DFT results

| Compound | Space group | System | Functional | Result | measured |
|---|---|---|---|---|---|
| Cs2W3O8F4 | C2 | - | DFT-r2SCAN | calculated lowest direct bandgap 3.13 eV | - |
| Hf2Zr6N | P-3m1 | (10-11) surface | DFT-r2SCAN | E_vac − E_F 3.71 eV | - |
| MgIrIn | Fddd | - | r2SCAN+rVV10 | elongation of the equilibrium crystal habit 1.03; flatness of the equilibrium crystal shape 1.05; Wulff area ratio A_{hkl}/A_total for the dominant form 30 %; weighted surface energy of the Wulff shape 1.37 J m-2; 5 nm particle formation energy -0.115 eV atom⁻¹; Wulff shape sphericity Ψ 0.95 | - |
| niobium monoboride | I4_1/amd | - | DFT-r2SCAN | atomic volume 11.4 Å³/atom | NbB (Cmcm): volume = 11.39 Å³/atom (diffraction) |